Computed values

According to r2SCAN meta-GGA, SrLa2Zn3 (space group P4/mmm) has an E_f of -0.28 eV/atom. At the r2SCAN meta-GGA level, tetragonal Y2FePt4Ge3 (yttrium iron platinum germanide) (space group P-4m2) shows a first-neighbor distance r(Pt–Ge) of 2.40 Å, a first-neighbor distance r(Fe–Pt) of 2.49 Å and a first-neighbor distance r(Y–Pt) of 3.19 Å. According to r2SCAN meta-GGA, CuAl (space group Pmma) has a shear modulus μ of 69.0 GPa, a Young's modulus of elasticity of 177 GPa, a Poisson's ratio σ of 0.28, a ρ of 5.79 g/cc, a bulk modulus of 133 GPa and a universal elastic anisotropy index of 0.22. When CuAl (C2/m) is measured, the Young's modulus is 155 GPa. When CuAl (body-centered orthorhombic) is measured, the density is 5.13 g/cm³. At the r2SCAN+rVV10 level, La2BiSe (space group R-3m) shows a bulk modulus K of 63 GPa. According to r2SCAN meta-GGA, hexagonal CaAg6Al4 intermetallic (space group P-6m2) has a Bader partial charge averaged over Ca sites of 1.43 e, a Bader partial charge averaged over Ag sites of -0.92 e and a Bader partial charge averaged over Al sites of 1.02 e. At the r2SCAN meta-GGA level, tetragonal LaMgZn2In intermetallic (space group I-4m2) shows a theoretical energy band gap of 0.00 eV. According to r2SCAN+rVV10, orthorhombic TlSnPS4 (space group Pna2_1) has an E_f of -0.48 eV/atom. According to r2SCAN meta-GGA, SrDyIO6 (space group P-31c) has an atomic volume of 15.3 Å3/atom. According to r2SCAN meta-GGA, Sr2Zn4SnSi3 (space group P-4m2) has a bare conduction-electron plasma energy Ep of 4.42 eV, an unscreened plasma energy (minimum over polarisation directions) of 1.21 eV, a lowest-energy plasmon of 13.39 eV, a solar absorptance of an opaque sample of 44 %, a daylight transmittance of a 10 nm film of 20 % and a bandwidth of hyperbolic dispersion of 0.65 eV. According to r2SCAN meta-GGA, Ni5Rh2Pt5 (space group C2/m) has a Ni-projected spin moment magnitude from a calculation with spin-orbit coupling of 0.94 μB, a Rh-projected spin moment magnitude from a calculation with spin-orbit coupling of 0.94 μB, a Pt-projected spin moment magnitude from a calculation with spin-orbit coupling of 0.39 μB and a net spin magnetisation including spin-orbit coupling of 8.07 μB per formula unit. According to r2SCAN meta-GGA, trigonal ScHfCS (space group P-3m1) has a theoretical electronic band gap Eg with SOC included of 0.00 eV. According to r2SCAN+rVV10 shifted to the HSE06 gap, triclinic PbRuF7 (lead ruthenium fluoride) (space group P-1) has a direct absorption edge (α = 1 μm⁻¹) of 3.09 eV, a theoretical optical absorption onset relative to Eg of 0.06 eV, a direct absorption edge (α = 10 μm⁻¹) of 3.28 eV, a direct absorption coefficient at 589 nm of 0.00 per μm and an ideal solar cell efficiency η (thickness L = 0.5 μm, direct absorption) of 3.5 %. According to r2SCAN meta-GGA, orthorhombic La4Ni3Au intermetallic (space group Pmm2) has a shear modulus μ of 15.0 GPa, a Young's modulus of elasticity of 41.6 GPa, a Poisson's ratio σ of 0.39, a ρ of 8.02 g/cc, a bulk modulus of 61.6 GPa and a universal elastic anisotropy index of 0.63. According to r2SCAN meta-GGA, monoclinic Ca5SnS6 (calcium tin sulfide) (space group C2/m) has a DOS effective mass md* of the conduction band of 0.99 m_e, an electron effective density of states (Nc) at room temperature of 2.5e+19 cm⁻³, a spacing of the two lowest CBs of 0.64 eV, a mh* of 2.8 m_e, an effective hole mass for density of states calculations of 4.5 m_e and a NV (300 K) of 2.4e+20 cm⁻³. At the r2SCAN+rVV10 shifted to the HSE06 gap level, K2AgNpCl8 (space group P2/m) shows a nb(589 nm) of 1.22, a principal refractive index at 589 nm (31° from a) of 1.80 and a refractive index n for 589 nm light polarised at 35° to the c axis of 1.99. According to r2SCAN+rVV10, C12H34Cl6O14Tb2 (space group P-1) has a Bader partial charge averaged over Tb sites of 2.28 e, a Bader partial charge averaged over H sites of 0.33 e, a Bader partial charge averaged over C sites of 0.48 e, a Bader partial charge averaged over O sites of -1.21 e and a Bader partial charge averaged over Cl sites of -0.74 e. According to r2SCAN meta-GGA, CrMnPtZn (space group F-43m) has an E_f of -0.40 eV/atom. At the r2SCAN meta-GGA level, tetragonal CaCoRhAs2 (calcium cobalt rhodium arsenide) (space group I-4m2) shows an E_f of -0.71 eV/atom. According to r2SCAN+rVV10, rhombohedral Cs5AgBi2 intermetallic (space group R-3m) has a first-neighbor distance r(Ag–Bi) of 2.74 Å, a first-neighbor distance r(Cs–Ag) of 3.85 Å, a first-neighbor distance r(Cs–Bi) of 3.85 Å and a minimum Cs–Cs interatomic distance of 4.05 Å. According to r2SCAN+rVV10, K2CaCd2S4 (space group C2/m) has a DOS effective mass md* of the conduction band of 0.31 m_e, an electron effective density of states (Nc) at room temperature of 4.3e+18 cm⁻³, a spacing of the two lowest CBs of 1.27 eV, a mh* of 1.1 m_e, an effective hole mass for density of states calculations of 2.6 m_e and a NV (300 K) of 1e+20 cm⁻³. At the r2SCAN+rVV10 level, monoclinic C4H8O2S2 (space group P2_1/c) shows an atomic volume of 9.6 Å3/atom. In the lab, it shows a volume of 9.87 Å³/atom (110 K, diffraction). According to r2SCAN meta-GGA, orthorhombic Hf2AgZn3 intermetallic (space group Fmmm) has a PDOS(EF) of hafnium 5d orbitals per eV per atom of Hf of 1.46, a PDOS(EF) of silver 4d orbitals per eV per atom of Ag of 0.11 and a PDOS(EF) of zinc 3d orbitals per eV per atom of Zn of 0.021. According to r2SCAN with spin–orbit coupling, Ag2BiScSe4 (space group P2/m) has a SOC-induced valence-band spin splitting of 0.00 meV, a valence-band spin-splitting constant of 0.00 eV Å, a SOC-induced conduction-band spin splitting of 0.00 meV and a conduction-band spin-splitting coefficient α of 0.00 eV Å. At the r2SCAN+rVV10 shifted to the HSE06 gap level, monoclinic RbNdGeS4 (space group P2_1/m) (remark: 4f levels left out) shows a direct absorption edge (α = 1 μm⁻¹) of 3.65 eV, a theoretical optical absorption onset relative to Eg of 0.52 eV, a direct absorption edge (α = 10 μm⁻¹) of 4.19 eV, a direct absorption coefficient at 589 nm of 0.00 per μm and an ideal solar cell efficiency η (thickness L = 0.5 μm, direct absorption) of 0.8 %.